HSE06 predicts that lithium hexafluorotitanate (Fm-3m, no. 225) has a ΔH_f of -3.1 eV per atom.
r²SCAN gives InGa2BSb4 (Pm, no. 6) a ΔH_f of 0.1 eV per atom.
PBEsol predicts that KGaSiS4 (I-4, no. 82) has a C13 of 15.89 GPa, a C33 of 31.87 GPa, a C44 of 11.22 GPa, a Hill-averaged Poisson ratio of 0.265, a polycrystalline P-wave velocity of 4.136 km/s and a transverse sound velocity v_t of the polycrystalline aggregate of 2.337 km/s.
PBEsol predicts that Ta2TiVSi4 (Pmm2) has a volume per atom of 15 Å3/atom.
HSE06 predicts that PbFe2S4 (I4/m) has a volume per atom of 24 Å3/atom.
r²SCAN gives CdMg3SeTe3 (P3m1, no. 156) a lowest zone-centre optic mode frequency (negative when imaginary) of 27.59 cm⁻¹.
r²SCAN+D3(BJ) predicts that tetragonal bismuth oxybromide has a highest Γ-point phonon frequency of the simulation cell of 486.1 cm⁻¹.
r²SCAN gives Cs2KLuCl6 (Fm-3m) a volume per atom of 34 Å3/atom.
PBEsol gives TaNbRu4Pt2 (I4/mmm) (remark: without LO-TO splitting) a highest-frequency Γ mode without LO–TO splitting of 246 cm⁻¹.
PBEsol predicts that Cu3Pt (Pm-3m) has an electronic DOS in a window of about ±0.2 eV centered on the Fermi energy of 0.489 states/eV per atom, a free-carrier plasma energy averaged over all directions of 6.625 eV and an orientation-averaged ρλ product of 8.517 10⁻¹⁶ Ω m².
CHGNet 0.3.0 (machine-learned potential) gives Tl3H2F (Immm, no. 71) (at 1.5 GPa) a volume per atom of 18 Å3/atom.
Measurements on unstrained Mn2FeGa (tetragonal Heusler (D0_22-type), I4/mmm) find a saturation moment per atom of 0.1775 μB (5 K, magnetometry). LDA predicts that cubic Mn2FeGa (-3% biaxial strain in the (001) plane) (remark: doubtful) has a magnetization M of 0.3 Bohr magnetons per atom.